{"formula": "trigonal zirconium chromium nitride Zr₂CrN", "sg": "P3̄m1", "xc": "AM05", "magnetic moment per atom [Bohr magnetons per atom]": 0.00}
{"formula": "cubic VCu₃ intermetallic", "sg": "Pm3̄m", "case": "on the lattice of VIr3", "xc": "optB88-vdW", "magnetic moment per atom [Bohr magnetons per atom]": 0.80}
{"formula": "YCrF6", "sg": "R-3", "case": "-3% biaxial strain in the (0001) plane", "xc": "HSE06 hybrid DFT", "magnetic moment per atom [Bohr magnetons per atom]": 0.38}
{"formula": "ilmenite nickel(II) titanate", "case": "+1.5% uniaxial strain along [1-100]", "xc": "r²SCAN0", "remark": "not the ground state", "magnetic moment per atom [Bohr magnetons per atom]": 0.40, "observed": "unstrained NiTiO3 (R-3): saturation moment per atom = 0.446 μB (in a saturating field, 1.5 K, pulsed-field magnetisation)"}
{"formula": "SrCu3O4", "sg": "Cmmm", "xc": "r²SCAN+D3(BJ)-ATM", "magnetic moment per atom [Bohr magnetons per atom]": 0.12}
{"formula": "orthorhombic strontium manganese oxide Sr₂MnO₃", "sg": "Immm", "xc": "DFT (PBEsol)", "magnetic moment per atom [Bohr magnetons per atom]": 0.53}
{"formula": "L12 Fe3Ga", "sg": "Pm-3m", "case": "+1.5% shear strain between [001] and [110]", "xc": "r2SCAN meta-GGA", "magnetic moment per atom [Bohr magnetons per atom]": 1.81}
{"formula": "tetragonal barium vanadium oxide Ba₂VO₄", "sg": "I4/mmm", "case": "+3% biaxial strain in the (100) plane, other dimensions held", "xc": "vdW-DF2", "magnetic moment per atom [Bohr magnetons per atom]": 0.14}
{"formula": "rhombohedral calcium chromium fluoride CaCrF₆", "sg": "R3̄m", "case": "on the lattice of SrCrF6", "xc": "DFT-LDA", "magnetic moment per atom [Bohr magnetons per atom]": 0.25}
{"formula": "tetragonal NiRhCo₈ intermetallic", "sg": "P4/m", "xc": "r²SCAN+rVV10", "magnetic moment per atom [Bohr magnetons per atom]": 1.66}
{"formula": "HfVF6", "sg": "Fm-3m", "xc": "DFT-LDA", "magnetic moment per atom [Bohr magnetons per atom]": 0.38}
{"formula": "rhombohedral CrMoSi₃C₅", "sg": "R3m", "xc": "r2SCAN meta-GGA", "magnetic moment per atom [Bohr magnetons per atom]": 0.21}